Calculated properties

Compound & Space group & System & experiment & Method & Remark & Computed energy gap [eV] \\
\hline
Na2ZnBr4 & Pnma & - & - & G0W0 with spin-orbit coupling & - & 6.51 \\
VFeAs₂ & Pbcn & spin polarization neglected & - & DFT-r2SCAN & - & 0.00 \\
1T-HfS2 & P-3m1 & - & band gap 1.96 eV (indirect) & rev-vdW-DF2 & - & 0.91 \\
monoclinic Cu$_2$ZnGeTe$_2$Se$_2$ & C2, No. 5 & - & - & DFT-HSE06 & - & 0.75 \\
FeSi-type RuSi & P2$_1$3, No. 198 & start: r²SCAN & band gap 0.31 eV (activated resistivity) & GW (G0W0 from r2SCAN) & - & 0.44 \\
corundum-type Mg$_4$Ta$_2$O$_9$ & - & - & - & DFT-HSE06 & - & 6.03 \\
cubic (NH$_4$)$_8$Ti(TeBr$_6$)$_3$Br$_6$ & Pm$\bar{3}$m, No. 221 & start: r²SCAN & - & GW (G0W0 from r2SCAN) & - & 3.00 \\
triclinic Sn(PO$_4$)(OH) & P$\bar{1}$, No. 2 & - & - & DFT-HSE06 & - & 5.28 \\
orthorhombic BaNiF$_4$ & Cmc2$_1$, No. 36 & - & - & DFT-r2SCAN & - & 3.23 \\
triclinic Bi$_7$Ta$_3$O$_{18}$ & P1, No. 1 & - & - & DD-r2SCANH with spin-orbit coupling & - & 3.79 \\
CaBe15Si16As32 & I-4 & - & - & r2SCANh & - & 1.74 \\
tetragonal LiPb$_{24}$O$_{48}$ & P$\bar{4}$, No. 81 & no spin & - & DFT-r2SCAN & - & 0.00 \\
rhombohedral La$_7$LuAg$_8$O$_{16}$ & R$\bar{3}$m, No. 166 & - & - & B3LYP & - & 4.42 \\
monoclinic BiAuO$_2$ & C2/c, No. 15 & - & - & DFT-r2SCAN & - & 0.77 \\
orthorhombic Sb$_4$Se$_3$S$_3$ & Pmc2$_1$, No. 26 & - & Sb4Se3S3 (alloy, Pnma): band gap 1.33 eV (nanostructure, optical absorption) & DD-r2SCANH with spin-orbit coupling & - & 1.39 \\
orthorhombic Ca$_2$CdAs$_2$ & Cmc2$_1$, No. 36 & - & band gap 1.0 eV (UV/vis absorption) & an optimally tuned hybrid with spin-orbit coupling & - & 1.66 \\
Gd3LuTa12O36 & Cm & - & - & DFT-HSE06 & - & 4.90 \\
Ba3GeO5 & I4/mcm & - & - & r2SCANh & - & 4.50 \\
triclinic Sc$_5$C$_2$Cl$_9$ & P$\bar{1}$, No. 2 & - & - & DFT-r2SCAN & - & 1.55 \\
hexagonal Cd(SH)Br & P6$_3$mc, No. 186 & - & - & r2SCAN+rVV10 & - & 3.01 \\
tetragonal Cs$_4$OBr$_2$ & I4/mmm, No. 139 & - & - & DFT-HSE06 & - & 1.78 \\
Cu3AsS4 & I-42m & - & band gap 1.2 eV & DFT-HSE06 & - & 1.18 \\
monoclinic LaWBO$_6$ & P2$_1$, No. 4 & - & - & an optimally tuned hybrid with spin-orbit coupling & - & 6.19 \\
monoclinic TiSi$_2$O$_6$ & C2, No. 5 & - & - & HSEsol & - & 6.22 \\
tetragonal HgBeS$_2$ & I$\bar{4}$2d, No. 122 & - & - & DFT-HSE06 & - & 2.53 \\
tetragonal LaNiBi$_2$ & P4/nmm, No. 129 & - & - & DFT-r2SCAN & - & 0.00 \\
tetragonal SrSmAlO$_4$ & I4mm, No. 107 & - & - & r2SCAN+rVV10 & 4f levels left out & 3.88 \\
Ga7Re(BF4)8 & P1 & - & - & DFT-HSE06 & - & 3.28 \\
BaBrCl & P4/nmm & - & - & DFT-HSE06 & - & 5.41 \\
NaCa9Ti9TaSi10O50 & P1 & - & - & r2SCAN+U & - & 3.61 \\
tetragonal Sc$_5$SbTe$_4$ & I4/m, No. 87 & - & - & DFT-HSE06 & - & 0.00 \\
ilmenite-type MgSnO$_3$ & - & - & MgSnO3 (phase not stated): optical gap 3.38 eV (film, direct allowed, spray-deposited from 1:1 Mg:Sn solution, annealed at 500 C, Tauc plot) & an optimally tuned hybrid with spin-orbit coupling & - & 5.59 \\